According to MACE-MPA-0 (machine-learned potential), cubic Co4WNb in F-43m, no. 216 (remark: without LO-TO splitting) has a top optical phonon of 325 cm-1.

According to rev-vdW-DF2, rhombohedral Hg4SnSeTe4 in R3m, no. 160 has a density of states within about 0.2 eV of the Fermi level of 0.389 states/eV per atom.

At the PBEsol level, hcp elemental cadmium in P6_3/mmc, no. 194 shows a density of states within about 0.2 eV of the Fermi level of 0.222 states/eV per atom.

At the PBEsol level, cubic AuNi2Sb in Fm-3m, no. 225 shows a density of states within about 0.2 eV of the Fermi level of 0.605 states/eV per atom and a mean Fermi velocity of 5.332 10⁵ m/s.

According to MACE-MPA-0 (machine-learned potential), orthorhombic Pt3CoSi8 in Cmmm, no. 65 has a volume of 15.5 Å³/atom.

At the PBEsol level, hexagonal VTaN2 in P-6m2, no. 187 (at 3 GPa) shows a density of states within about 0.2 eV of the Fermi level of 0.093 states/eV per atom.

At the PBE level, NbCrN2 in P3m1 shows a volume of 11.8 Å³/atom.

According to EAM (force field), tetragonal NiPdFe6 in P4/mmm, no. 123 (-1.5% biaxial strain in the (001) plane) (remark: doubtful: it relaxed to a cell whose proportions differ from the given one's by over 8%) has an energy relative to the unstrained cell of 2.623 meV/atom and a mean in-plane stress, positive in tension of -2.276 GPa.

At the MACE-MPA-0+D3(BJ) (machine-learned potential) level, trigonal AlGaNP in P3m1, no. 156 (-2% uniaxial strain along [11-20]) (remark: without LO-TO splitting) shows a top optical phonon of 605 cm-1.

According to PBE0, monoclinic VTa3O10 in Pm, no. 6 has a theoretical band gap of 3.57 eV.

At the r2SCAN level, monoclinic IrTa3O8 in P2/m, no. 10 (remark: doubtful: it includes the strain energy of another functional's geometry) shows an energy of formation of -2.44 eV/atom.

At the SevenNet-l3i5 (machine-learned potential) level, HfMoN in P3m1 shows a lowest optical phonon at the zone centre (negative if imaginary) of 126.9 cm⁻¹.

At the r2SCAN level, SnSiO4 in Pc (+1.5% biaxial strain in the (001) plane) (remark: doubtful) shows a hole mass (harmonic mean over directions) of 5.304 m_e.

At the PET-OMat-S (machine-learned potential) level, Ir2Ni2SiGe3 in Pm shows a volume of 14.4 Å³/atom.

According to PET-OMat-S (machine-learned potential), InGaN2 in P-4m2 (+1% uniaxial strain along [100]) has a volume of 13.9 Å³/atom.

According to PBE+D3, trigonal Mg2CaSb2 in P-3m1, no. 164 (-1.2% uniaxial strain along [1-100]) has a hole mass (harmonic mean over directions) of 0.202 m_e, an energy relative to the unstrained cell of -0.955 meV/atom and a uniaxial stress, positive in tension of -0.818 GPa.

At the PBEsol level, HfMoCN in P3m1 (+1.5% biaxial strain in the (0001) plane) shows a volume of 10.9 Å³/atom.

At the PBE level, SnC2Si9 in P3 (+2% biaxial strain in the (0001) plane, other dimensions held) shows a theoretical smallest direct gap of 1.244 eV.

According to SevenNet-0 (machine-learned potential), monoclinic Mg3N2O8 in P2_1/c, no. 14 (remark: without LO-TO splitting) has a top optical phonon of 978 cm-1.

According to GFN1-xTB (tight binding), monoclinic GeSi5N8 in Pm, no. 6 (-3% uniaxial strain along [010]) has a volume of 11.4 Å³/atom.

According to PBEsol, tetragonal Al5CoW2 in P4/mmm, no. 123 has a net moment of 0.20 μB/atom.

At the PET-OMat-S (machine-learned potential) level, Ti3Sn in Fm-3m shows a volume of 18.0 Å³/atom.

According to PBE, orthorhombic Al2CuTi in Imm2, no. 44 (+1.5% uniaxial strain along [010]) has a density of states within about 0.2 eV of the Fermi level of 0.871 states/eV per atom, a mean Fermi velocity of 3.346 10⁵ m/s and an energy relative to the unstrained cell of 1.796 meV/atom.

According to PBE, tetragonal Na2KSbCl6 in P4/m, no. 83 (remark: without LO-TO splitting) has a top optical phonon of 332 cm-1.

According to PBE0@PBE, orthorhombic W2SSe3 in Pmn2_1, no. 31 (-0.75% biaxial strain in the (001) plane) has a theoretical smallest direct gap of 2.239 eV.

At the LAK level, monoclinic Pt3TiSi4 in Pm, no. 6 (at 6 GPa) shows a volume of 15.0 Å³/atom.

At the GFN1-xTB (tight binding) level, wurtzite germanium carbide in P6_3mc, no. 186 (at 1.5 GPa) shows a theoretical band gap of 3.09 eV.

At the r2SCAN level, monoclinic AlIn2As3 in Pm, no. 6 (+2.4% uniaxial strain along [100]) shows a mean electron mass of 0.05 m_e.

At the PBE+D3(BJ) level, tetragonal indium monoarsenide in P4/nmm, no. 129 shows a volume of 23.4 Å³/atom. Experimentally, InAs (F-43m) has a volume of 27.79 Å³/atom (diffraction).

According to PBE+U, triclinic Ni3As4O14 in P-1, no. 2 has a net moment of 0.29 μB/atom.

At the PBEsol level, NaMn2InTe4 in I-42m (+4.5% uniaxial strain along [110]) shows a net moment of 0.00 μB/atom.

At the r2SCAN level, a 2D sheet of diarsenic triselenide (remark: doubtful: it relaxed to a cell whose proportions differ from the given one's by over 8%) shows an ionization energy of 5.74 eV.